DFT results

Formula, Symmetry, Method, ΔH_f [eV atom⁻¹], experiment
CaCO3, C2/c, r2SCAN, -2.19, "CaCO3 (calcite, R-3c): formation enthalpy = -1206.9 kJ/mol (298 K)"
Fe9(OH)27·5H2O, P1, r2SCAN+U+rVV10, -1.23, -
Ir2PdGe, Immm, r2SCAN, -0.07, -
Mg2(SO4)S, Imma, r2SCAN+rVV10, -1.97, -
FeO, Pm-3m, r2SCAN+U, -1.09, "FeO (Fm-3m): formation enthalpy = -272 kJ/mol (powder, tabulated thermochemical value)"
CuCoAuSe3, Pm, r2SCAN+rVV10, -0.19, -
AgAu₅Se₃, P-1, r2SCAN+rVV10, -0.01, -
ZrGaSi₂, I4/mmm, r2SCAN, -0.24, -